We ran PBE on Co6Pd14Bi7 (#148) and found that its largest on-site spin moment is 1.730 μB. We ran LDA on CdMnS2 (#8) (+2.4% uniaxial strain along [100]) and found that its largest on-site spin moment is 4.425 μB, its energy difference ΔE with respect to the unstrained lattice is 2.007 meV atom⁻¹ and its uniaxial stress (tension positive) is 1.284 GPa. We ran PBE+U on CsYNiF6 (#74) and found that its largest on-site spin moment is 1.840 μB. When NiSnP2O8 (#26) is calculated with r2SCAN, the largest on-site spin moment is 1.740 μB. We ran PBEsol on Sr3Co2O5Cl2 (I4/mmm) (+2% biaxial strain in the (001) plane, other dimensions held) (remark: doubtful) and found that its largest on-site spin moment is 1.607 μB. We ran r2SCAN on GeFe4O7 (#143) and found that its largest on-site spin moment is 3.970 μB. When Lu6Co2Al (#71) is calculated with PBE, the largest on-site spin moment is 0.000 μB. We ran HSE06 on monoclinic NaNiO2 and found that its largest on-site spin moment is 0.908 μB. Experiment gives NaNiO2 (C2/m) an ordered moment of 1 μB (monoclinic Jahn-Teller distorted layered structure, powder, for Ni, neutron diffraction). We ran PBEsol on Li2MgMn3O8 (R-3m) (+1.2% uniaxial strain along [0001]) and found that its largest on-site spin moment is 2.766 μB, its energy difference ΔE with respect to the unstrained lattice is 0.611 meV atom⁻¹ and its uniaxial stress (tension positive) is 2.054 GPa. In experiments on unstrained Li2MgMn3O8 (cation-ordered cubic spinel, P4332), the ordered moment is 3 μB (powder, for Mn, 1.8 K, SQUID magnetisation isotherm up to 7 T). We ran r2SCAN on SrMnBi2 (I-4m2) and found that its largest on-site spin moment is 4.095 μB. As measured, SrMnBi2 (I4/mmm) has an ordered moment of 3.75 μB (single crystal, for Mn, 10 K, single-crystal neutron diffraction). When Ca8VGe2O14 (#5) is calculated with r2SCAN, the largest on-site spin moment is 0.930 μB. When HfZr2TiS8 (#25) is calculated with PBE+U, the largest on-site spin moment is 0.296 μB. When an isolated sheet of Li3Ga2FeS6 is calculated with HSE06 (remark: not the ground state), the largest on-site spin moment is 3.783 μB. We ran PBE+U on Gd3CoAu2Cu3 (#148) and found that its largest on-site spin moment is 6.970 μB. We ran r2SCAN on Sr3IrMnO7 (#107) and found that its largest on-site spin moment is 3.180 μB. We ran PBE on Fe5Ag5C2 (#216) and found that its largest on-site spin moment is 2.630 μB.